Computed values

HSE gives Zr$_4$Pt$_4$PbGeSn$_2$ (space group Cm, #8) a calculated band gap of 1.28 eV.
SevenNet-0+D3(BJ) (machine-learned potential) gives C$_5$H$_3$ClN$_2$O$_2$ (space group P1, #1) (at 2 GPa) a lowest zone-centre optic mode frequency (negative when imaginary) of 54.09 cm⁻¹.
r²SCAN gives Ba2WO5 (space group Pnma) (+1% uniaxial strain along [001]) a calculated band gap of 3.25 eV. Experimentally, unstrained Ba2WO5 (Pnma) has a band gap of 3.9 eV (powder, UV-vis diffuse reflectance).
HSE gives Nb2TaMo4 (space group R3m) a calculated band gap of 0.00 eV.
HSE gives Na$_6$OSe$_2$ (space group P-3m1, #164) a C33 of 53.06 GPa, a C44 of 22.61 GPa, an isotropic Poisson ratio (VRH) of 0.234, a polycrystalline longitudinal sound velocity of 4.512 km s⁻¹, a speed of sound (shear waves, polycrystal) of 2.659 km s⁻¹ and a Debye temperature derived from elastic moduli of 322.7 K.
HSE gives WRuAg$_2$ (space group Cmcm, #63) an average volume per atom of 15.8 Å3/atom.
r2SCAN-L gives MgPd2Sn (space group Fm-3m) an average volume per atom of 17.0 Å3/atom.
PET-OMAD-S (machine-learned potential) predicts that Ta$_3$TiCN$_3$ (space group Pm, #6) has a lowest zone-centre optic mode frequency (negative when imaginary) of 136.9 cm⁻¹.